{"compound": "zinc blende GaAs(110)", "system": "d_slab = 16.0 Å", "method": "MS2", "ionization potential [eV]": 5.10, "experiment": "ionisation energy = 5.4 eV (single crystal, (110) face, cleaved surface, photoelectric yield spectra)"}
{"compound": "K2NiF4-type Ba2PbO4(001)", "system": "d_slab = 19.9 Å", "method": "PBEsol", "ionization potential [eV]": 4.02}
{"compound": "InCu3O2(100)", "space_group": "P2", "system": "d_slab = 4.6 Å", "method": "PBE+U", "calculated band gap [eV]": 1.17}
{"compound": "Si", "space_group": "R-3m", "system": "P_Si center, doped at 1 in 32, biaxially strained by -2.4% in the (111) plane", "method": "PET-OMAD-S (machine-learned potential)", "substitution energy [eV]": 0.04}
{"compound": "MnO", "system": "film with its surfaces parallel to the (110) planes, ~9 Å thick, outermost Mn replaced by Cd", "method": "PBEsol", "density of states within about 0.2 eV of the Fermi level [states/eV per atom]": 0.559, "spin polarisation near the Fermi level [%]": 69.30, "largest spin moment on one atom [μB]": 3.929}
{"compound": "ordered TlGaSe0.5S1.5", "space_group": "Pma2", "method": "PBE", "hole mass (harmonic mean over directions) [m_e]": 0.576}
{"compound": "Pb3Sn2S2Se3(11-20)", "space_group": "R-3m", "system": "d_slab = 8.6 Å", "method": "HSEsol", "electron affinity [eV]": 3.49}
{"compound": "CoPd", "space_group": "P-6m2", "method": "r2SCAN", "density of states within about 0.2 eV of the Fermi level [states/eV per atom]": 0.882, "mean Fermi velocity [10⁵ m/s]": 3.817, "spin polarisation near the Fermi level [%]": -72.19, "largest spin moment on one atom [μB]": 2.152, "experiment": "CoPd (alloy, Fm-3m): ordered moment = 2 μB (for Co, neutron diffuse scattering)"}